Computed values

1. Au$_{7}$In$_{6}$Sn$_{2}$ (R3), Ga$_\text{In}$ (11-fold site), site fraction 1/12: LDA DOS near E$_{F}$ (about ±0.4 eV) 0.386 states/eV per atom
2. UO$_{2}$F$_{2}$, Se$_\text{F}$ in a sheet, site fraction 1/14: r²SCAN (remark: doubtful: the result may have an error that comes from the set-up or the analysis) ionization potential (IP) 8.02 eV
3. La$_{3}$YIn$_{4}$ (P4/mmm): PBEsol DOS near E$_{F}$ (about ±0.4 eV) 0.713 states/eV per atom
4. RhPd$_{2}$In$_{4}$ (I4/mmm), neutral Rh$_\text{In}$, calculated in a cell of 28 atoms: r2SCAN+SOC DOS near E$_{F}$ (about ±0.4 eV) 0.433 states/eV per atom
5. Sr4SbAs (P4/mmm), Ba substituting for Sr, 1 in 16: HSE06 substitution energy E$_{sub}$ -0.04 eV
6. HfTi$_{2}$NbN$_{4}$ (P4mm), Cr$_\text{Ti}$ (site 1 of 2), site fraction 1/8: PBEsol a 3.071 Å, c-axis length 8.624 Å, average nearest-neighbor distance at the 6-coordinate dopant site 2.121 Å, ΔV$_{atom}$/V$_{atom}$ -0.477 %
7. trigonal Al6Cu2CoRh (P3m1), neutral Co-on-Al antisite (next to 6 Al, 4 Cu and 1 Rh), simulation box of 30 atoms: PBEsol DOS near E$_{F}$ (about ±0.4 eV) 0.474 states/eV per atom, electron spin polarization in an energy window around E$_{F}$ -12.20 %, net spin magnetic moment per cell 1.61 Bohr magnetons, largest on-site spin moment 1.348 Bohr magnetons
8. PdZrWSe$_{6}$, isolated sheet: PBEsol DOS near E$_{F}$ (about ±0.4 eV) 0.274 states/eV per atom
9. FeIn$_{2}$S$_{4}$ (I-42m): PBEsol (remark: without LO-TO splitting) highest-frequency Γ mode without LO–TO splitting 329 cm-1; vs lab value: FeIn2S4 (alloy, Fd-3m): highest zone-centre phonon 370 cm⁻¹ (Raman scattering)
10. W$_{3}$MoS$_{5}$Te$_{3}$ (Pm), As$_\text{S}$ (site 4 of 5), site fraction 1/10: HSE06+D3(BJ) (remark: doubtful: it includes the strain energy of another functional's geometry) substitution energy E$_{sub}$ 2.05 eV
11. Ni$_{6}$GaAl$_{5}$(010) (Cmmm), d$_{slab}$ = 18.3 Å: PBEsol work function φ 4.81 eV
12. V2Mo2C3 (C2/m), (001) surface, 15.2 Å film: mBEEF (remark: doubtful: it includes the strain energy of another functional's geometry) E$_{surf}$ 2.25 J/m2
13. Na$_{4}$TlI$_{5}$(010) (Immm), d$_{slab}$ = 9.9 Å: PBEsol computed direct band gap 3.212 eV
14. B20 PtAl (P2$_{1}$3), vanadium at the aluminum position, site fraction 1/32: MS-PBEl (remark: doubtful: it includes the strain energy of another functional's geometry) substitution energy E$_{sub}$ 1.72 eV
15. VNi$_{2}$Al(110) (P4/mmm), d$_{slab}$ = 3.7 Å: PBEsol+SOC net spin moment 0.19 μB/atom
16. In$_{5}$Ga$_{2}$P$_{2}$As$_{5}$ (Cm), S$_\text{P}$ (next to 1 Ga and 3 In), site fraction 1/6: PET-OMAD-S (machine-learned potential) substitution energy E$_{sub}$ -0.49 eV
17. Ga5As3Se3 (Pmm2): r²SCAN formation energy from the elements -0.56 eV/atom
18. BaRh2In (P63/mmc), (10-10) surface, 4.0 Å film: HISS computed band gap 0.00 eV
19. Zr5Ge3N (P63/mcm), P substituting for N, 1 in 4: PBEsol substitution energy E$_{sub}$ 1.53 eV
20. Sr2Au4AlSn3 (P-4m2), neutral Au vacancy (site 2 of 3), 30-atom cell, from the pure elements: r²SCAN energy of formation 0.93 eV
21. Ga$_{6}$PAs$_{2}$Sb$_{3}$ (P3m1), neutral H$_\text{i}$, 36-atom supercell, elemental reference states: AM05 (remark: doubtful: it includes the strain energy of another functional's geometry) energy of formation 1.34 eV
22. WIr, (110)-oriented film, thickness ≈ 8 Å, indexed as {100} in the underlying cubic cell, Ni substituted for the outermost Ir: LDA DOS near E$_{F}$ (about ±0.2 eV) 0.750 states/eV per atom
23. Hf$_{3}$TiS$_{4}$Se$_{4}$ (P-3m1), neutral Ti$_\text{i}$, 36-atom supercell, elemental reference states: rVV10 energy of formation -0.99 eV
24. MnCoB$_{2}$(010) (Pmc2$_{1}$), d$_{slab}$ = 4.0 Å: HSE06 (remark: doubtful) computed band gap 0.29 eV